Computed values

At the r²SCAN+rVV10 level, Na2LiScBi2 in P-4m2, no. 115 shows a heat of formation of -0.61 eV/atom.
At the r²SCAN+rVV10 level, TlCrBr3 in C2/c, no. 15 shows a heat of formation of -0.97 eV/atom.
As measured, Ni2MnIn (Fm-3m) has a formation enthalpy of -98 kJ/mol (give or take 0.021, by direct reaction calorimetry). At the r2SCAN meta-GGA level, Ni2MnIn in I4/mmm, no. 139 shows a heat of formation of -0.21 eV/atom.
According to HSE06 hybrid DFT, ilmenite magnesium metastannate has a heat of formation of -2.13 eV/atom.
According to r²SCAN+rVV10, BaSr2Br6 in P-31m, no. 162 has a heat of formation of -2.39 eV/atom.
At the DFT (PBE) level, ZrCo2Be in R-3m, no. 166 shows a heat of formation of -0.17 eV/atom.
At the HSE06+D3 level, GeS2Br6F6 in P-3, no. 147 shows a heat of formation of -1.01 eV/atom.
At the r²SCAN+U level, K3Mn2As2F13 in C2/m, no. 12 shows a heat of formation of -2.73 eV/atom.